* monoclinic Al$_{2}$TaNbO$_{8}$ (Cm, No. 8), Ge$_{\mathrm{Al}}$ center (site 1 of 2), 1 in 6: SevenNet-0 (machine-learned potential) substitution energy 4.40 eV
* monoclinic ZrTiSi$_{2}$ (010) (P2$_{1}$/m, No. 11), 7.4 Å film: PBEsol surface energy 2.07 J m⁻²
* monoclinic MgSn$_{2}$O$_{3}$ (P2$_{1}$/m, No. 11): PBE0@PBE calculated E$_{gap}$ 2.11 eV
* SnMoS4 (Pmmn), As substituting for S (next to 2 Mo and 1 Sn), 1 in 16: PBE+D3(BJ) near-Fermi-level density of states (DOS, window half-width ≈ 0.4 eV) 0.370 states/eV per atom
* α-germanium (111), 19.7 Å film, hydrogen-capped: PBE VBM depth below vacuum 3.86 eV
* rhombohedral MoSiC$_{2}$ (R3m, No. 160), Ta$_{\mathrm{Mo}}$ center, 25% Ta: SCAN near-Fermi-level density of states (DOS, window half-width ≈ 0.4 eV) 0.368 states/eV per atom
* monoclinic molybdenum ditelluride (MoTe$_{2}$) (P2$_{1}$/m, No. 11), 2D sheet, 1 layer: rev-vdW-DF2 work function φ 4.69 eV; vs measured: MoTe2 (1T' (monoclinic), P21/m): work function = 4.5 eV (film, UPS)
* CoNi$_{2}$, (0001)-oriented film, about 12 Å thick ({111} on the underlying cubic axes), with Ru for the outermost Ni: LDA calculated E$_{gap}$ 0.00 eV